Simulation summary

HSE06 with spin-orbit coupling gives Cs₂Hg₆S₇ (cesium mercury sulfide) (P4₂nm) (on the r2SCAN+rVV10 structure) a theoretical energy band gap of 1.5 eV. Experimentally, it has a band gap of 1.63 eV (single crystal, direct, undoped).

vdW-DF-cx gives beryl (Be₃Al₂Si₆O₁₈) an elastic modulus C33 of 266 GPa, an elastic modulus C44 of 59.6 GPa and an elastic modulus C66 of 81.8 GPa. In experiments on it, the C33 is 283.4 GPa (hexagonal, single crystal, 298 K), the C44 is 65.3 GPa (beryl, single crystal, 298 K) and the C66 is 91 GPa (beryl, single crystal, adiabatic).

vdW-DF3-opt2 predicts that rock-salt ytterbium monophosphide has an a-axis length of 5.567 Å. In experiments on it, a = 5.555 Å (NaCl type).

revPBE+D3 gives Rh2Si (Pnma) a net magnetic moment μ of 0.0 μB per atom.

r2SCAN+U, harmonic predicts that cobalt metatitanate (R3̄) (remark: without LO-TO splitting) has an ω_max(Γ) of 694 cm⁻¹. As measured, it has a highest zone-centre phonon of 695 cm⁻¹ (powder, Raman spectroscopy).

B3LYP predicts that honeycomb sodium iridate has an E_form of -1.4 eV/atom.

r²SCAN gives chalcopyrite cadmium tin phosphide (I4̄2d) (on the r2SCAN+rVV10 structure) (remark: of the electrons alone, at long wavelengths) an optical index n of 3.26 and a birefringence Δn of 0.0451. Experimentally, CdSnP2 (I-42d) has a refractive index of 3.1 (chalcopyrite, at 1600 nm).

r2SCAN+rVV10 predicts that CeMoO4Cl (Pc) (remark: in its own antiferromagnetic order) has a net magnetic moment μ of 0.0 μB per atom.

revTPSS predicts that rock-salt strontia (Fm3̄m) has an elastic modulus C33 of 175 GPa, an elastic modulus C44 of 52.7 GPa and an elastic modulus C66 of 52.7 GPa. Measurements on it find a C44 of 56 GPa (NaCl type, single crystal, 298 K).

PBE predicts that vanadium aluminum carbide MAX phase (P6₃/mmc) has an isotropic shear modulus of 133 GPa, a Young's modulus (isotropic average) of 317 GPa, a ν (polycrystalline) of 0.193, an elastic modulus C11 of 338 GPa, an elastic modulus C12 of 72.7 GPa and an elastic modulus C13 of 102 GPa. Experimentally, it has a shear modulus of 116 GPa (polycrystal, ultrasonic speeds of sound), a Young's modulus of 277 GPa (polycrystal, ultrasonic speeds of sound) and a Poisson's ratio of 0.2 (211 MAX phase).

r2SCAN0 gives corundum-type Mg4Ta2O9 (P-3c1) a mean atomic volume of 11 Å³/atom. Experimentally, Mg4Ta2O9 (P-3c1) has a volume of 10.82 Å³/atom (diffraction).

G0W0@HSE06 predicts that Bi₂Hg₃S₂Cl₈ (C2/m) (on the r2SCAN+rVV10 structure) has a theoretical energy band gap of 4.9 eV. As measured, Bi2Hg3S2Cl8 (C2/m) has a band gap of 3.26 eV (optical measurement).

revPBE+D3 predicts that chromium(III) oxychloride (Pmmn) has an isotropic shear modulus of 32.0 GPa, a Young's modulus (isotropic average) of 77.2 GPa, a ν (polycrystalline) of 0.207, an elastic modulus C11 of 146 GPa, an elastic modulus C12 of 25.9 GPa and an elastic modulus C13 of 14.8 GPa.

r²SCAN predicts that the Th-Rh compound ThRh₃ (Pm3̄m) has a cohesive energy per atom of 6.28 eV/atom.

PET-OMATPES (a learned potential that was trained on r2SCAN), at its own relaxed structure and not DFT's predicts that zinc(II) selenide has an E_form of -0.9 eV/atom. In the lab, it shows a formation enthalpy of -163.18 kJ/mol, or -0.8456 eV/atom.

r2SCAN0 gives tetragonal barium tungstate a mean atomic volume of 17 Å³/atom.